We ran HSE on Fr₂DyAgF₆ in #225 (remark: 4f levels left out) and found that its calculated smallest valence-to-conduction band separation at the same k-point is 5.38 eV, its calculated E_g^SOC is 5.02 eV and its calculated minimum direct band gap with spin-orbit coupling is 5.29 eV.

We ran HSE on C₅H₇BrO₂ in #19 and found that its calculated smallest valence-to-conduction band separation at the same k-point is 5.46 eV and its calculated E_g^SOC is 5.27 eV.

When Sc₃AuC₂ in #194 is calculated with HSE, the calculated smallest valence-to-conduction band separation at the same k-point is 0.33 eV, the calculated E_g^SOC is 0.13 eV and the calculated minimum direct band gap with spin-orbit coupling is 0.23 eV.

We ran GW (G0W0@r2SCAN) on lanthanum stannate in #227 and found that its calculated smallest valence-to-conduction band separation at the same k-point is 4.91 eV, its quasiparticle renormalization factor Z at the VBM is 0.77, its quasi-particle pole strength at the conduction band bottom is 0.83, its calculated E_g^SOC is 4.90 eV and its calculated minimum direct band gap with spin-orbit coupling is 4.90 eV. As measured, it has a band gap of 4.3 eV (pyrochlore) and a band gap of 4.5 eV (pyrochlore).

We ran HSE on CuMgInTe₃ in #8 and found that its calculated smallest valence-to-conduction band separation at the same k-point is 1.42 eV, its calculated E_g^SOC is 1.23 eV and its calculated minimum direct band gap with spin-orbit coupling is 1.23 eV.

We ran HSE on SrMg₃SnN₄ in #88 and found that its calculated smallest valence-to-conduction band separation at the same k-point is 2.58 eV, its calculated E_g^SOC is 2.57 eV and its calculated minimum direct band gap with spin-orbit coupling is 2.57 eV.

When YOF in Fddd is calculated with GW (G0W0@r2SCAN), the calculated smallest valence-to-conduction band separation at the same k-point is 7.81 eV, the quasiparticle renormalization factor Z at the VBM is 0.79, the quasi-particle pole strength at the conduction band bottom is 0.86, the calculated E_g^SOC is 7.66 eV and the calculated minimum direct band gap with spin-orbit coupling is 7.80 eV. Experiment gives YOF (R-3m) a band gap of 7.2 eV (powder).

We ran HSE on Mg₂PtO₄ in #74 and found that its calculated smallest valence-to-conduction band separation at the same k-point is 2.90 eV, its calculated E_g^SOC is 2.96 eV and its calculated minimum direct band gap with spin-orbit coupling is 2.96 eV.

When Ba6BiAs2Cl3 in C2/m is calculated with r2SCAN+rVV10, the calculated smallest valence-to-conduction band separation at the same k-point is 0.78 eV and the calculated E_g^SOC is 0.52 eV.

We ran HSE on Li3SbS4 in Pmn21 and found that its calculated smallest valence-to-conduction band separation at the same k-point is 3.42 eV, its calculated E_g^SOC is 3.34 eV and its calculated minimum direct band gap with spin-orbit coupling is 3.40 eV.

When potassium scandium molybdate in #164 is calculated with GW (G0W0@r2SCAN), the calculated smallest valence-to-conduction band separation at the same k-point is 6.35 eV, the quasiparticle renormalization factor Z at the VBM is 0.75, the quasi-particle pole strength at the conduction band bottom is 0.79, the calculated E_g^SOC is 6.33 eV and the calculated minimum direct band gap with spin-orbit coupling is 6.33 eV.

When C₁₈H₁₆CdN₁₄O₂ in #2 is calculated with r2SCAN+rVV10, the calculated smallest valence-to-conduction band separation at the same k-point is 3.60 eV.